formula & symmetry & case & theory & volume [Å³/atom] & experiment \\
\hline
Na2Pb3S4 & R-3m & - & optB86b-vdW & 25.2 & - \\
FeCoB & Fmmm & - & DFT (r2SCAN) & 8.8 & - \\
Mg3ZnS4 & P-43m & - & DFT (r2SCAN) & 21.8 & - \\
Ca2GeO4 & Pbam & - & r²SCAN+rVV10 & 11.7 & Ca2GeO4 (Pnma): volume = 14.46 Å³/atom (295 K, diffraction) \\
CsEuAsSe3 & P21/c & - & r²SCAN+rVV10 & 30.9 & - \\
Ti3O4F & C2/m & - & DFT (r2SCAN) & 11.3 & - \\
Ag2Ga & P-62m & - & DFT (r2SCAN) & 16.8 & - \\
Zn3Mo2O9 & P21/m & - & DFT (r2SCAN) & 14.6 & volume = 14.68 Å³/atom (diffraction) \\
La3CuSi2 & Pnma & spin polarisation off & r²SCAN+rVV10 & 25.3 & - \\
ZrTi3In2N2 & P3m1 & - & DFT (r2SCAN) & 15.1 & - \\
Rh2HfIn & I4/mmm & - & DFT (r2SCAN) & 16.6 & - \\
Bi8In3Nb4SbO28 & P2/m & no spin & hybrid DFT (HSE06) & 14.1 & - \\
Zn2MnTa2O8 & C2/c & - & r²SCAN+U & 11.5 & volume = 11.48 Å³/atom (diffraction) \\
Y6Bi17VO36 & P1 & - & DFT (r2SCAN) & 17.0 & - \\
Mg5Pt3 & P63/mcm & - & DFT (r2SCAN) & 17.6 & - \\
Ti7Sn16GeO32 & I222 & - & r²SCANh & 15.2 & - \\
CaZnBi2 & P4/nmm & - & DFT (r2SCAN) & 27.7 & - \\
PrGeBi & Cmcm & - & r²SCAN+rVV10 & 27.4 & - \\
PrFe3(BO3)4 & R32 & - & r²SCAN+U & 10.2 & - \\
Na2ZrTe3 & C2/m & - & DFT (r2SCAN) & 30.1 & - \\
ScInS3 & P-1 & - & r²SCAN+rVV10 & 22.7 & - \\
Tm4Zr3O12 & P-1 & - & DFT (r2SCAN) & 12.8 & - \\
K2PtIn & R3m & - & DFT (r2SCAN) & 41.9 & - \\
Zr2Ge & I4/mcm & - & DFT (r2SCAN) & 20.0 & - \\